Calculated properties

DFT (r2SCAN) predicts that the (110) surface of BaTiS3 [Cc] has a surface energy of 0.32 J/m2.

DFT (r2SCAN) predicts that Cu2 O6 Rh1 Ti1 [Pnnm, #58] has a largest atomic moment of 0.53 μB, a magnetisation of 0.00 T and a lead of parallel spins over the best other order of -31 meV per magnetic atom.

r2SCAN+U predicts that Cu5Al3F24 [P2/m] has a density of 2.99 g/cm³ and an energy above competing phases of 32 meV/atom.

r2SCAN+U predicts that Fe2 Ge1 Li4 Mn9 O16 [P-4m2, #115] has a volume of 12.3 Å³/atom.

DFT (r2SCAN) predicts that Mn5AgGe4 [P31m] (remark: the magnetic order is undecided) has a net moment of 0.00 μB/atom.

DFT (r2SCAN) predicts that Cu3 P1 S4 [Pmn21, #31] has a volume of 17.1 Å³/atom. In the lab, it shows a volume of 17.52 Å³/atom (diffraction).

DFT (r2SCAN) gives Be17P7N3S2 [P321] a net moment of 0.00 μB/atom.

r2SCANh predicts that Be7B2C3 [P63mc] has an energy of formation of -0.02 eV/atom.

DFT (r2SCAN) predicts that La3Ru7 [P-6m2] (remark: the magnetic order is undecided) has a largest atomic moment of 0.77 μB, a magnetisation of 0.09 T, a size of the spin polarisation at Fermi level of 17 % and a lead of parallel spins over the best other order of 2.3 meV per magnetic atom.

DFT (r2SCAN) predicts that BaHgGe2O6 [P-1] has a volume of 15.2 Å³/atom.

r2SCAN+U predicts that Ag1 Ni4 O5 [C2/m, #12] has a density of 7.17 g/cm³ and an energy above competing phases of 33 meV/atom.

DFT (r2SCAN) predicts that the (112) surface of Nb2Fe [I4/mmm] has a surface energy of 2.52 J/m2.

DFT (r2SCAN) gives Al1 Ni6 V1 [Fm-3m, #225] a bulk modulus of 222 GPa.

DFT (r2SCAN) gives MgBe2H6 [C2/c] a mass that the first step gives off as H2 of 8.33 %.

DFT (r2SCAN) predicts that Cr3 La1 Sn1 [P21/m, #11] has an energy of formation of -0.19 eV/atom.

DFT (r2SCAN) predicts that Cr4 N4 Sr1 [I4/m, #87] has a largest atomic moment of 1.94 μB, a magnetisation of 0.00 T, a size of the spin polarisation at Fermi level of 0.00 % and a lead of parallel spins over the best other order of -186 meV per magnetic atom.

hybrid DFT (HSE06) predicts that Ba1 Cd1 F1 P1 [P63mc, #186] has a calculated least direct gap of 1.87 eV.

DFT (r2SCAN) gives Cs3Bi2Cu3S6 [C2/m] an energy of formation of -0.73 eV/atom.

DFT (r2SCAN) gives As1 Co3 Hf2 [P63/mmc, #194] a shear modulus of 104 GPa and a Young's modulus of 267 GPa.

DFT (r2SCAN) predicts that Mn12 Ni4 Ta1 Ti3 Zr4 [R3, #146] has a bulk modulus of 103 GPa.

DFT (r2SCAN) predicts that C8 Mo3 Ti3 V2 [P63/mmc, #194] has an energy of formation of -0.56 eV/atom.

r2SCAN+U gives As1 Ba1 Fe3 O7 [R-3m, #166] a volume of 17.3 Å³/atom.

r2SCAN+rVV10 predicts that Pb5SnO8 [P21212] has a volume of 17.6 Å³/atom.

DFT (r2SCAN) gives InRhVO6 [Cmcm] a density of 5.79 g/cm³, a cohesive energy of 5.05 eV/atom and a states at Fermi level of 0.132 per eV per atom.

DFT (r2SCAN) predicts that O5 Ru1 Sr1 [P-1, #2] has an energy of formation of -1.54 eV/atom.

DFT (r2SCAN) gives Na2OsF7 [P-1] a volume of 15.5 Å³/atom.

DFT (r2SCAN) predicts that Cr1 Ni1 Si2 [P21, #4] (remark: the magnetic order is undecided) has a largest atomic moment of 0.89 μB, a magnetisation of 0.23 T, a size of the spin polarisation at Fermi level of 30 % and a lead of parallel spins over the best other order of 2 meV per magnetic atom.

r2SCAN+rVV10 gives Bi1 O6 Rh1 Ru1 [P21/m, #11] an energy of formation of -1.13 eV/atom.

r2SCAN+rVV10 gives α-NiS a largest atomic moment of 1.19 μB, a magnetisation of 0.00 T and a lead of parallel spins over the best other order of -255.2 meV per magnetic atom. In the lab, it shows an ordered moment of 1.66 μB (NiAs type, for Ni, 4.2 K, neutron diffraction).

DFT (r2SCAN) gives pyrite IrN2 an energy of formation of 0.47 eV/atom.

DFT (r2SCAN) predicts that Ni2Pd3 [I4/mmm] has a largest atomic moment of 1.06 μB, a magnetisation of 0.49 T, a size of the spin polarisation at Fermi level of 67 % and a lead of parallel spins over the best other order of 8.3 meV per magnetic atom.

r2SCAN+rVV10 gives Fe1 N6 Ta3 [C2/m, #12] an energy of formation of -1.04 eV/atom.